First-principles data

Formula	Space group	System	experiment	Functional	Remark	Atomic volume [Å3/atom]
Sb2STe2	Cm	-	-	SevenNet-0+D3(BJ) (machine-learned potential)	-	29
BaMnSn2	I4/mmm	-	-	GGA-PBEsol	-	29
TaCo2	I4/mmm	at 9 GPa	TaCo2 (Fd-3m) at ambient pressure: volume = 12.59 Å³/atom (diffraction)	r²SCAN	doubtful	13
LaTaO4 (lanthanum orthotantalate)	Cmc2_1	-	volume = 13.61 Å³/atom (diffraction)	PET-MAD-S 1.6+D3(BJ) (machine-learned potential)	-	13